{"formula": "δ-WN", "sg": "P-6m2", "xc": "PBEsol", "cell volume per atom [Å³/atom]": 10.1, "experimental value": "volume = 10.23 Å³/atom (diffraction)"}